Formula & Symmetry & Case & Functional & Remark & Result & lab value \\
\hline
rutile TiO2 & P42/mnm, no. 136 & - & PBEsol0 & - & computed energy band gap 4.1 eV & band gap 3.0 eV (rutile) \\
Eu2SeTe & R-3m, no. 166 & (0001) in-plane biaxial strain of +1.6% & DFT (PBEsol) & - & mean magnitude of the group velocity on the Fermi surface 1.403 10⁵ m/s; highest spin moment of any atom 6.809 Bohr magnetons & - \\
InGa3N3Sb & P3m1, no. 156 & (0001) in-plane biaxial strain of -0.8% & rVV10 & - & computed energy band gap 0.0 eV & - \\
Rb4PBr & P-6m2, no. 187 & - & DFT (PBEsol) & doubtful & density of states within about 0.2 eV of the Fermi energy 0.051 states/eV per atom & - \\
VSe2 & P-3m1 & +4.5% shear strain between [11-20] and [1-100] & PBE+D3(BJ) & doubtful & E_strain 6.601 meV/atom & - \\
Cs4CdAsP & R3m, no. 160 & - & r²SCAN+D3(BJ) & - & atomic volume 46 A^3/atom & - \\
AlB2N3 & C2/m, no. 12 & external pressure of 0.5 GPa & HSE06@PBE & - & computed energy band gap 4.4 eV & - \\
HfSnO4 & P-3m1, no. 164 & - & hybrid DFT (HSE06) & - & computed energy band gap 3.8 eV & - \\
Ni3Sn & Pmmn, no. 59 & - & MACE-MPA-0 (machine-learned potential) & - & E_f -0.2 eV atom⁻¹ & Ni3Sn (LT, P63/mmc): formation enthalpy -99.6 kJ/mol, or -0.258 eV/atom (298 K, nominal composition Ni0.74Sn0.26, tin solution calorimetry) \\
elpasolite K2NaAlF6 & - & (111) in-plane biaxial strain of -2.25% & DFT (r2SCAN) & - & atomic volume 13 A^3/atom & unstrained K2NaAlF6 (Fm-3m): volume 13.36 Å³/atom (diffraction) \\
NaBr & Cmcm, no. 63 & - & DFT (PBE) & - & computed min. direct gap 3.935 eV & NaBr (rock-salt, Fm-3m): band gap 7.5 eV (approximate) \\
NiPt & R-3m, no. 166 & applied [0001]–[11-20] shear of +3% & DFT (PBE) & - & density of states within about 0.2 eV of the Fermi energy 1.469 states/eV per atom; mean magnitude of the group velocity on the Fermi surface 3.261 10⁵ m/s; spin polarization near the Fermi level -66.52 %; highest spin moment of any atom 0.822 Bohr magnetons; E_strain 3.191 meV/atom; shear stress τ 2.523 GPa & unstrained Ni0.5Pt0.5 (alloy, Fm-3m): ordered moment 0.28 μB (for Ni, magnetic diffuse neutron scattering) \\
Nb8C5N & Cmmm, no. 65 & (010) in-plane biaxial strain of -0.5% & PET-OMat-S (machine-learned potential) & - & atomic volume 13 A^3/atom & - \\
WMo3Te8 & Pm, no. 6 & - & PBE+D3(BJ) & - & atomic volume 24 A^3/atom & - \\
AgBiAsI & R3m, no. 160 & - & PBE+D3(BJ) & - & lowest q = 0 optical phonon frequency ν_opt (minus sign if imaginary) 52.75 1/cm & - \\
ScAl2B5As8 & Cm, no. 8 & - & DFT (r2SCAN) & - & CBM effective mass 0.26 m_0 & - \\